Calculated properties

CuCd2GaSe4 in I-42m was studied in PBEsol+D3(BJ), where its V/N equals 24 Å3/atom.

Within MACE-MPA-0 (machine-learned potential), GeCTe4 in Cc is found to have a V/N of 33 Å3/atom.

Within MACE-MPA-0 (machine-learned potential), cubic V3Si ((001) in-plane biaxial strain of +1%) is found to have a V/N of 13 Å3/atom. Experimentally, unstrained V3Si (Pm-3n) has a volume of 13.24 Å³/atom (diffraction).

Within GGA-PBEsol, HfTiN in Cmmm ((100) in-plane biaxial strain of -3%) is found to have a V/N of 13 Å3/atom.

Within GGA-PBE, ScAlO3 in R32 (+1.2% strain applied along the [0001] axis) is found to have a V/N of 10 Å3/atom. When unstrained ScAlO3 (Pnma) is measured, the volume is 9.30 Å³/atom (293 K, diffraction).

HfZrO4 in P-4m2 ((001) in-plane biaxial strain of +2.4%) was studied in r²SCAN, where its V/N equals 12 Å3/atom.

Within PBE+D3(BJ), As2Se3 in C2/m is found to have a V/N of 23 Å3/atom. As measured, it has a volume of 23.13 Å³/atom (diffraction).

In3AlN4 in Pm was studied in r²SCAN, where its V/N equals 14 Å3/atom.

Ni2GaAl2 in P3m1 was studied in GGA-PBE, where its V/N equals 14 Å3/atom.

Within PET-OMat-S (machine-learned potential), Ru3Pt in Pmm2 (+1.6% strain applied along the [010] axis) is found to have a V/N of 14 Å3/atom.

Within MACE-MPA-0 (machine-learned potential), ZrO2 in P42/nmc (-2% biaxial strain in the (001) plane) is found to have a V/N of 11 Å3/atom. In the lab, unstrained ZrO2 (P42/nmc) shows a volume of 11.13 Å³/atom (diffraction).

Within MACE-MPA-0 (machine-learned potential), WMoO6 in P21/m (-3% uniaxial strain along [001]) is found to have a V/N of 14 Å3/atom.

Within GGA-PBEsol, Ge2Sc2Te5 in P-3m1 is found to have a V/N of 28 Å3/atom.

Within PET-OMat-S+D3(BJ) (machine-learned potential), Al5Sb4Bi in R3m is found to have a V/N of 30 Å3/atom.

Within vdW-DF-cx, cubic CsPbF3 is found to have a V/N of 23 Å3/atom. Experimentally, it has a volume of 22.12 Å³/atom (diffraction).

Ni3Cu3Al2 in R-3m was studied in GGA-PBE, where its V/N equals 12 Å3/atom.

Within BKS (force field), β-quartz SiO2 ((11-20) in-plane biaxial strain of +1.5%) is found to have a V/N of 14 Å3/atom. Experiment gives unstrained SiO2 (P6222) a volume of 13.23 Å³/atom (diffraction).

Within SevenNet-0+D3(BJ) (machine-learned potential), In4Se3S in P3m1 is found to have a V/N of 29 Å3/atom.

EuRu2C2 in Fddd was studied in PBE+U, where its V/N equals 14 Å3/atom.

Ni in Fm-3m was studied in r²SCAN+rVV10, where its V/N equals 10 Å3/atom. In the lab, it shows a volume of 10.94 Å³/atom (diffraction).

YScGaN3 in P3m1 was studied in GGA-PBE, where its V/N equals 12 Å3/atom.

Ni8Ge3Si in Imm2 (external pressure of 6 GPa) was studied in MACE-MPA-0 (machine-learned potential), where its V/N equals 11 Å3/atom.

TiAl3 in Cmmm was studied in optB88-vdW, where its V/N equals 16 Å3/atom.

Within vdW-DF2, 2H-CuInO2 is found to have a V/N of 15 Å3/atom. When CuInO2 (R-3m) is measured, the volume is 13.60 Å³/atom (diffraction).

TaW3Mo3 in Cm (+0.5% biaxial strain in the (001) plane) was studied in GGA-PBE, where its V/N equals 16 Å3/atom.

FeZn3C4 in Immm (external pressure of 12 GPa) was studied in SevenNet-0 (machine-learned potential) (remark: doubtful: it relaxed to a cell whose proportions differ from the given one's by over 8%), where its V/N equals 9 Å3/atom.

Within GGA-PBEsol, Cd4ZnHgTe6 in Pm (+0.75% strain applied along the [010] axis) is found to have a V/N of 33 Å3/atom.

ZrSiO4 in Cmmm (external pressure of 3 GPa) was studied in GGA-PBEsol, where its V/N equals 10 Å3/atom. In the lab, ZrSiO4 (I41/amd) at ambient pressure shows a volume of 10.97 Å³/atom (diffraction).

Within CHGNet 0.3.0+D3(BJ) (machine-learned potential), CdZnSSe in P3m1 is found to have a V/N of 24 Å3/atom.

BiRuO3 in P4mm (external pressure of 5 GPa) was studied in LDA, where its V/N equals 12 Å3/atom.

Within PET-OMat-S (machine-learned potential), Li2TaNbO6 in C2/m is found to have a V/N of 13 Å3/atom.

Within PET-OMAD-S (machine-learned potential), Ga3PAs2 in P63mc is found to have a V/N of 22 Å3/atom.